Simulation summary

Crystal, Space group, System, Functional, Remark, Result, experimental value
TiNbMo6, P4/mmm, -, DFT-PBEsol, without LO-TO splitting, ω_max(Γ) 299 cm^-1, -
CrSiTe3, R-3, -, HISS, -, largest local magnetic moment (spin contribution) 3.522 Bohr magnetons, "ordered moment 2.8 μB (rhombohedral van der Waals layered, single crystal, for Cr, 2 K, isothermal magnetization)"
Hf2NZn, P6_3/mmc, at p = 4.5 GPa, PET-OMat-S (machine-learned potential), -, cell volume per atom 15.3 A^3/atom, -
Na4HCl2Br, P2/m, -, PBEsol0, -, theoretical band gap 5.54 eV, -